Compound  Symmetry  System  Functional  Remark  Result  observed
TiMo3N4 (titanium molybdenum nitride)  P2/m, #10  biaxial ε∥ = -0.8%, (001) plane  r²SCAN  -  longest Mo bond length in the first coordination shell 2.190 Å; perpendicular strain ε⊥ along the (001) normal 0.405 %  -
titanium orthosilicate  Cmmm, #65  biaxial ε∥ = -1%, (001) plane  GGA-PBE  -  average volume per atom 9.2 Å³/atom  -
antiperovskite La3InN  Pm-3m  at 1 GPa  LDA  -  calculated band gap 0.00 eV  -
InBAlN3  Cm, #8  -  PET-OMAD-S (machine-learned potential)  -  average volume per atom 10.6 Å³/atom  -
Sr2SnTiO6 (strontium tin titanium oxide)  Amm2, #38  -  GGA-PBE  -  calculated minimum direct band gap 3.164 eV  -
ZnNiC2O6  R-3, #148  -  GGA-PBEsol  -  net magnetic moment μ 0.20 μB per atom  -
Sc2InGaS6  Cm  -  GGA-PBEsol  -  calculated band gap 1.40 eV  -
BiMn2SbO6  R3, #146  spin-polarized, FM  HSE  -  calculated band gap 0.00 eV  -
wurtzite gallium nitride  P63mc, #186  -  GGA-PBEsol  -  εs 10.4  static permittivity = 9 (hexagonal, 298 K)
2H-SiGe  -  -  GGA-PBEsol  -  enthalpy of formation 0.03 eV atom⁻¹  -
ReSSe  P-3m1, #164  -  r2SCAN+rVV10  doubtful: it includes the strain energy of another functional's geometry  enthalpy of formation -0.25 eV atom⁻¹  -
AlNbO4  Pbcn  -2.4% biaxial strain in the (001) plane  GGA-PBEsol  -  softest optical mode frequency at q = 0 (negative if unstable) 96.50 cm-1; orientationally averaged electronic relative permittivity εr,∞ 5.517; directionally averaged long-wavelength refractive index 2.349  -
CuPt-ordered GaAlAs2  -  -  GFN1-xTB (tight binding)  without LO-TO splitting  highest-frequency Γ mode without LO–TO splitting 322 cm-1  -
MnFeCo3Ni3  P4mm  -  GGA-PBE  -  average volume per atom 11.3 Å³/atom  -
HfZrCN  Pm, #6  -1% uniaxial strain parallel to [010]  GGA-PBEsol  -  average volume per atom 12.0 Å³/atom  -
sodium iron trifluoride  Cmcm, #63  biaxial ε∥ = +1%, (010) plane  GGA-PBE  -  maximum site-projected spin moment 3.564 μB  unstrained NaFeF3 (Pnma): ordered moment = 4.242 μB (for Fe, powder neutron diffraction)
alpha-quartz silica  -  biaxial ε∥ = +1.2%, (10-10) plane  vdW-DF-cx  -  strain energy per atom 1.147 meV/atom; direction-averaged in-plane stress σip (positive for tension) 1.398 GPa  -
Ag-Cu-Sn compound Ag2CuSn  Pmn21, #31  at a pressure of 12 GPa  GGA-PBE  -  average volume per atom 16.3 Å³/atom  -
Al4P3Sb  Cm, #8  -  GGA-PBEsol  without LO-TO splitting  highest-frequency Γ mode without LO–TO splitting 432 cm-1  -
HfSSe  -  2D sheet  GGA-PBEsol  -  mean 2D Young's modulus 75.35 N/m  -
Ga3Al2P3Sb2  R3m, #160  lattice fixed to that of Ga3Al2As3Sb2  GGA-PBEsol  doubtful  mean density of states in a window of roughly ±0.2 eV centred on EF 0.035 states/eV per atom  -
KBa2Nb3O9 (potassium barium niobium oxide)  P-3m1, #164  -  MACE-MPA-0 (machine-learned potential)  -  average volume per atom 14.0 Å³/atom  -
CdSMoO6  -  sheet  GGA-PBEsol  -  conduction band minimum below the vacuum level 5.53 eV  -
Mo3WS8 (molybdenum tungsten sulfide)  Pmm2, #25  biaxial ε∥ = +1.6%, (010) plane  GFN1-xTB (tight binding)  doubtful: it relaxed to a cell whose proportions differ from the given one's by over 8%  average volume per atom 18.1 Å³/atom  -
Fe6GaSn  P4/mmm  +1.5% shear strain between [100] and [001]  GGA-PBEsol  -  net magnetic moment μ 1.68 μB per atom  -
B2 TaRu  Pm-3m  -  WC  -  mean density of states in a window of roughly ±0.2 eV centred on EF 1.513 states/eV per atom; mean Fermi velocity ⟨vF⟩ 3.445 10⁵ m/s  -
InCuSnBi  P3m1  -  WC  -  mean density of states in a window of roughly ±0.2 eV centred on EF 0.511 states/eV per atom  -
CsLiBi2O6 (cesium lithium bismuth oxide)  R3, #146  -  PW91  doubtful: it includes the strain energy of another functional's geometry  enthalpy of formation -1.05 eV atom⁻¹  -
Cu2InGaO4  P-6m2  +1.5% uniaxial strain along [0001]  BLYP+D3(BJ)  -  average volume per atom 12.9 Å³/atom  -
Ga-Al compound GaAl2  C2/c, #15  at a pressure of 16 GPa  GGA-PBEsol  -  average volume per atom 14.4 Å³/atom  -
GaAlN2 (gallium aluminum nitride)  P3m1, #156  biaxial ε∥ = +3.6%, (0001) plane  GGA-PBE  -  calculated minimum direct band gap 1.969 eV  -
Ti3CrW2N6  P-6  -  MACE-MPA-0 (machine-learned potential)  -  compression modulus 260 GPa  -